In2Ta3Se6 in P-6m2 by r²SCAN+rVV10 → cell volume per atom 23 Å3/atom
NaNbO2 in P63/mmc by r2SCAN → cell volume per atom 11 Å3/atom; vs measured: volume = 11.01 Å³/atom (diffraction)
rock-salt aluminium nitride, spin-restricted by r2SCAN → cell volume per atom 8 Å3/atom; vs measured: AlN (P63mc): volume = 10.43 Å³/atom (diffraction)
ordered CdTe0.2Se0.8 in P3m1 by r²SCANh → cell volume per atom 30 Å3/atom
BaSr3Ti4O12 in R3m by r²SCAN+rVV10 → cell volume per atom 12 Å3/atom
Hg2BeTe3 in Cc by r²SCAN+rVV10 → cell volume per atom 30 Å3/atom
NiGa15Si16O48 in P31m by r2SCAN → cell volume per atom 11 Å3/atom
Ra3LaO4 in C2/m by r2SCAN → cell volume per atom 22 Å3/atom
zirconium chloronitride in R-3m by optB86b-vdW → cell volume per atom 17 Å3/atom; vs measured: volume = 17.29 Å³/atom (diffraction)
HfCoSn in F-43m, spin-restricted by r2SCAN → cell volume per atom 19 Å3/atom
Ti4MoBC4 in I4/m by r2SCAN → cell volume per atom 10 Å3/atom
Sn(SCN)2 in P-1 by r²SCAN+rVV10 → cell volume per atom 19 Å3/atom; vs measured: volume = 19.85 Å³/atom (diffraction)
Pd32N in Pm-3m, spin-restricted by r2SCAN → cell volume per atom 15 Å3/atom
Cd7Be8SnO16 in I-4, spin-restricted by r²SCANh → cell volume per atom 10 Å3/atom
PbTb2Te4 in P2/m by r²SCAN+rVV10 → cell volume per atom 36 Å3/atom
zinc manganese oxide in I41/amd by r²SCAN+U → cell volume per atom 11 Å3/atom; vs measured: volume = 10.80 Å³/atom (diffraction)
Ba5Rh14B10 in Fmmm by r2SCAN → cell volume per atom 14 Å3/atom
Ba3TlN in C2/m by r2SCAN → cell volume per atom 36 Å3/atom
Zr7GeV16O56 in R-3 by PBE0 → cell volume per atom 17 Å3/atom
Er5P4Se in Immm by r2SCAN → cell volume per atom 22 Å3/atom
iron germanium telluride in P63/mmc by r2SCAN → cell volume per atom 20 Å3/atom
VAl31Bi16Sb16 in C2 by r²SCAN+rVV10 → cell volume per atom 30 Å3/atom
K3Ge(OH)S3·H2O in P-1 by r²SCAN+rVV10 → cell volume per atom 19 Å3/atom
Ag16Mg7CdGe8O32 in I-4 by r2SCAN → cell volume per atom 14 Å3/atom